{"formula": "cubic CaSiO3 perovskite", "sg": "Pm-3m", "xc": "OFR2", "mean atomic volume [A^3/atom]": 9, "experiment": "CaSiO3 (P-1): volume = 13.36 Å³/atom (diffraction)"}
{"formula": "L12 TiIr3", "sg": "Pm-3m", "case": "+1% biaxial strain in the (111) plane", "xc": "MS2", "mean atomic volume [A^3/atom]": 14, "experiment": "unstrained TiIr3 (Pm-3m): volume = 14.36 Å³/atom (diffraction)"}
{"formula": "TaRh2Al", "sg": "P4/mmm", "xc": "optB88-vdW", "mean atomic volume [A^3/atom]": 15}
{"formula": "Ge3P2As", "sg": "C2/m", "xc": "PET-OMAD-S (machine-learned potential)", "mean atomic volume [A^3/atom]": 21}
{"formula": "Ta5Ru", "sg": "C2/m", "case": "+3% uniaxial strain along [010]", "xc": "BEEF-vdW", "mean atomic volume [A^3/atom]": 18}
{"formula": "Y2Au2Sn", "sg": "Immm", "xc": "GGA-PBEsol", "mean atomic volume [A^3/atom]": 23}
{"formula": "MoRhAg", "sg": "Imm2", "xc": "r²SCAN", "mean atomic volume [A^3/atom]": 15}
{"formula": "PdGaIn4", "sg": "P4/mmm", "xc": "PET-OMat-S (machine-learned potential)", "mean atomic volume [A^3/atom]": 24}
{"formula": "BaIn2Ga2", "sg": "I4/mmm", "case": "+2.4% equibiaxial strain in (110)", "xc": "r²SCAN", "mean atomic volume [A^3/atom]": 27}
{"formula": "MgTaIr2", "sg": "I4/mmm", "xc": "OFR2", "mean atomic volume [A^3/atom]": 15}
{"formula": "Ba2TiNbO6", "sg": "Fm-3m", "case": "4 GPa", "xc": "GGA-PBEsol", "mean atomic volume [A^3/atom]": 13}
{"formula": "MgZn4SSe4", "sg": "I-4m2", "xc": "DFT-LDA", "mean atomic volume [A^3/atom]": 22}
{"formula": "Hf5TiS6", "sg": "P-62m", "xc": "r²SCAN", "mean atomic volume [A^3/atom]": 17}
{"formula": "HfTaGe", "sg": "I4/mmm", "xc": "optB88-vdW", "mean atomic volume [A^3/atom]": 19}
{"formula": "CrAgSe4", "sg": "P2/m", "xc": "r²SCAN", "mean atomic volume [A^3/atom]": 23}
{"formula": "MgZnTe2", "sg": "I-42d", "case": "+0.5% equibiaxial strain in (110)", "xc": "SG4", "mean atomic volume [A^3/atom]": 31}